Computed values

Within DFT (PBEsol), CrN (chromium nitride) (I4/mmm) (-4.5% (001) biaxial strain) is found to have a density of states within about 0.4 eV of the Fermi level of 0.768 states/eV per atom, a largest spin moment on one atom of 1.856 μB, an energy relative to the unstrained cell of 86.59 meV/atom and a mean in-plane stress, positive in tension of -39.56 GPa. In the lab, unstrained CrN (orthorhombic antiferromagnetic, Pnma) shows an ordered moment of 2.36 μB (for Cr, neutron diffraction). Within WC, NbCu5 (R-3c) is found to have a density of states within about 0.4 eV of the Fermi level of 0.570 states/eV per atom. pyrite-type palladium diselenide (ε_biax = +4.5% in the (001) plane, all other strains zero) was studied in vdW-DF-cx, where its density of states within about 0.4 eV of the Fermi level equals 0.600 states/eV per atom. HfTaTiVSi₈ (Cm) was studied in DFT (PBE), where its density of states within about 0.4 eV of the Fermi level equals 0.451 states/eV per atom. Zn₆As₃BrCl₂ (P31m) (fixed Zn₆P₃BrCl₂ cell) was studied in r2SCAN+D3(BJ), where its density of states within about 0.4 eV of the Fermi level equals 0.075 states/eV per atom. Within GFN1-xTB (tight binding), TaMo₃S₈ (P6̄m2) (remark: doubtful: it relaxed to a cell whose proportions differ from the given one's by over 8%) is found to have a density of states within about 0.4 eV of the Fermi level of 0.220 states/eV per atom. NiAu₂O₄ (I4₁/a) (+1% (001) biaxial strain) was studied in DFT (PBE) (remark: doubtful), where its density of states within about 0.4 eV of the Fermi level equals 0.436 states/eV per atom. Li₂NbSe₂ (P4̄m2) (100% unlike-species pairs, P4̄m2 ordering) was studied in DFT (PBEsol), where its density of states within about 0.4 eV of the Fermi level equals 0.740 states/eV per atom and its energy relative to the P-4m2 order with 67% unlike pairs equals -20.10 meV/atom.